crystal	symmetry	system	theory	remark	result	experimental value
CrNbWN3	P3m1	-	optB88-vdW	not the ground state; doubtful	formation energy per atom -0.74 eV per atom	-
CsRb2As	Fm-3m	-	LDA+SOC	doubtful: it includes the strain energy of another functional's geometry	formation energy per atom -0.33 eV per atom	-
AgBi3S6	P-1	+0.8% uniaxial strain along [010]	optPBE-vdW	without LO-TO splitting	top zone-centre optical mode 305 cm⁻¹	-
Ta3VC2	Pm	on the lattice of Ta3NbC2	HSE06	-	density of states within about 0.2 eV of the Fermi energy 0.272 states/eV per atom	-
CdHfO3	Cmcm	in the unit cell of CaHfO3	LAK	-	calculated bandgap energy 3.25 eV	-
YCdCu	I4mm	on the lattice of YAgCu	HSE06	-	density of states within about 0.2 eV of the Fermi energy 0.418 states/eV per atom; average vF 4.973 10⁵ m/s	-
Ga4TeSe2S	Pm	-	HSE06+D3(BJ)	-	calculated direct band gap 1.432 eV; harmonic average of the effective mass of holes over crystal directions 0.296 mₑ; GH 22.09 GPa; Hill Young's modulus EH 54.92 GPa; VRH Poisson's ratio 0.243	-
ZnAlPS	R3m	under biaxial strain of +1% in the (10-10) plane	PBE0-1/3	-	calculated direct band gap 4.276 eV	-
VW	Cmmm	-	SCAN	-	atomic volume 14.4 Å^3/atom	-
LuH2S2Cl	P2_1/m	-	r2SCAN	-	calculated bandgap energy 2.71 eV	-
Mg4VSbAs6	Cm	-	r2SCAN	doubtful: the gap is so narrow that the bands may be crossed or inverted	calculated direct band gap 0.311 eV	-
Mg4ZnS3Se2	R3m	-	r2SCAN	-	static relative permittivity 7.0	-
orthorhombic Cu2ZnSiS4	-	under biaxial strain of -1.5% in the (001) plane	HSE06	-	calculated direct band gap 2.784 eV	unstrained Cu2ZnSiS4 (wurtz-stannite, Pmn21): smallest direct gap = 3.39 eV (single crystal, E perpendicular to c, extrapolated to 0 K, piezoreflectance)
K2BeO2	I4/mmm	-	MACE-MPA-0 (machine-learned potential)	-	min. optical phonon freq. at Γ (imag. as negative) 74.15 cm⁻¹	-
Zn5S2SeTe2	Cm	under biaxial strain of +2% in the (001) plane	Stillinger-Weber (force field)	-	energy relative to the unstrained structure 7.675 meV/atom; average in-plane stress (σxx + σyy)/2 (tensile > 0) 2.513 GPa	-
CIn4Cl6O	R3m	-	r²SCAN+D3(BJ)-ATM	-	effective mass of electrons 1.40 mₑ	-
CaZnO2	P3_121	-	vdW-DF-cx	-	min. optical phonon freq. at Γ (imag. as negative) -55.13 cm⁻¹	-
MgCd3HgS5	R3m	-	PBEsol	-	formation energy per atom -0.71 eV per atom	-
NbNiSn	F-43m	-	LDA	-	formation energy per atom -0.22 eV per atom	-
ZrTiAg2Cu2In2	P-4m2	-	r2SCAN	-	density of states within about 0.2 eV of the Fermi energy 0.442 states/eV per atom	-
InAl5P4Sb2	P3m1	-	rMS-RPBEl	-	calculated bandgap energy 0.00 eV	-
AuIrS2	R-3m	-	LDA	without LO-TO splitting	top zone-centre optical mode 473 cm⁻¹	-
CuAuSn	I4/mmm	-	r2SCAN	without LO-TO splitting	top zone-centre optical mode 172 cm⁻¹	-
cubic BaFeO3	Pm-3m	at 3 GPa	OFR2	-	magnetization M 0.70 Bohr magnetons per atom	BaFeO3 (cubic perovskite, Pm-3m) at ambient pressure: saturation moment per atom = 0.7 μB (powder, in a saturating field, magnetisation)